Calculated properties

## RuCu (P6̄m2)
PET-OMAD-S (machine-learned potential) results
remark: without LO-TO splitting
maximum zone-center phonon frequency (no LO-TO splitting): 257 1/cm

## CaCN₂ (R3̄m)
PET-OMat-S (machine-learned potential) results
κ_l,avg (300 K): 12.31 W/(m·K)
basal-plane (⊥ c) lattice thermal conductivity at T = 300 K: 12.41 W/(m·K)
c-axis component of the lattice thermal conductivity tensor at 300 K: 12.11 W/(m·K)
isotopically pure lattice thermal conductivity κ_pure at 300 K, averaged over x, y and z: 12.48 W/(m·K)

## PtCu (I4₁/amd)
PBEsol results
electron-phonon resistivity at 300 K: 12.5 micro-ohm cm

## ZrMo (Pm-3m), on the lattice of TiMo
PBEsol results
calculated VBM–CBM gap: 0.00 eV

## InI (Cmcm), under 3 GPa
PET-OMAD-S (machine-learned potential) results
remark: without LO-TO splitting
maximum zone-center phonon frequency (no LO-TO splitting): 115 1/cm

## HfSiC₂ (P3m1)
SevenNet-l3i5+D3(BJ) (machine-learned potential) results
bulk modulus K: 167 GPa

## Al₂Sn (Fm3̄m)
PBEsol results
remark: without LO-TO splitting
maximum zone-center phonon frequency (no LO-TO splitting): 186 1/cm

## AgCuSn₂ (P3̄m1)
r2SCAN results
bulk modulus K: 75 GPa

## Ag3Pb (Pm-3m)
PW91 results
remark: doubtful
D(E) averaged from about 0.4 eV below to about 0.4 eV above E_F: 0.292 states/eV per atom

## rock-salt BaS (Fm3̄m), (111) in-plane biaxial strain of -0.75%
r2SCAN results
V/N: 32.8 Å³ per atom
experimental value: unstrained BaS (Fm-3m): volume 32.58 Å³/atom (diffraction)

## TaV₂B₆ (R3̄m)
PBEsol results
D(E) averaged from about 0.4 eV below to about 0.4 eV above E_F: 0.426 states/eV per atom
arithmetic mean of the Voigt and Reuss shear moduli: 232.2 GPa
E_Hill: 554.8 GPa
highest Γ-point phonon frequency of the simulation cell: 930.4 1/cm
enthalpy of mixing ΔH_mix from the P6/mmm end members TaB₂ and VB₂: 21.68 meV per atom
ν_H: 0.194

## TiMo₂ (I4/mmm)
PBEsol results
second-order elastic constant C13: 128.3 GPa
second-order elastic constant C33: 344.2 GPa
second-order elastic constant C44: 73.69 GPa
ν_H: 0.305
longitudinal wave velocity of the polycrystalline aggregate: 6.235 km/s
polycrystalline transverse sound velocity: 3.305 km/s

## AlB2-type YB₂, +2% strain along [112̄0], no Poisson relaxation
PW91 results
D(E) averaged from about 0.2 eV below to about 0.2 eV above E_F: 0.318 states/eV per atom
avg. Fermi velocity v_F: 6.018 10⁵ m/s

## Ti₂AlB (P6₃/mmc)
MACE-MPA-0 (machine-learned potential) results
bulk modulus K: 112 GPa

## B1 NaI, under 2 GPa
PBE results
electron band mass: 0.26 m_e

## CoRuAl2 (P4/mmm), 1 + 1 superlattice
PET-OMat-S (machine-learned potential) results
bulk modulus K: 180 GPa

## sudburyite (PdSb) (P63/mmc)
PBEsol results
Debye temperature from elastic constants: 236.4 K

## rock-salt CaSe (Fm-3m)
PBE0@PBE results
calculated VBM–CBM gap: 3.77 eV
experimental value: band gap 3.85 eV

## Pd (Fm3̄m)
LDA results
V/N: 14.2 Å³ per atom
experimental value: volume 14.75 Å³/atom (diffraction)

## CaNi₂P₂ (I4/mmm)
PET-OMAD-S (machine-learned potential) results
arithmetic mean of the Voigt and Reuss shear moduli: 74.95 GPa
E_Hill: 187.1 GPa
second-order elastic constant C11: 237.0 GPa
second-order elastic constant C12: 57.54 GPa
second-order elastic constant C13: 76.72 GPa
second-order elastic constant C33: 217.5 GPa

## BeZnSe2 (P3m1)
PBEsol results
frequency of the lowest Γ-point optical mode (negative values denote imaginary frequencies): 70.97 1/cm

## ferroselite (FeSe₂), (100) in-plane biaxial strain of -2.4%
PBEsol results
V/N: 15.4 Å³ per atom
experimental value: unstrained FeSe2 (Pnnm): volume 16.61 Å³/atom (diffraction)

## TaNb₂ (Fd3̄m), in the TaV₂ lattice
r2SCAN results
remark: without LO-TO splitting
maximum zone-center phonon frequency (no LO-TO splitting): 479 1/cm

## WC-type WN
PBEsol results
mass density: 16.33 g/cm³
average nearest-neighbor distance: 2.182 Å
lattice constant a: 2.841 Å
lattice parameter c: 2.878 Å
average distance from the N site to its 6 nearest neighbors: 2.182 Å
experimental value: density 15940 kg/m³ (hexagonal), a = 2.899, c = 2.832 Å (MoC type, hexagonal)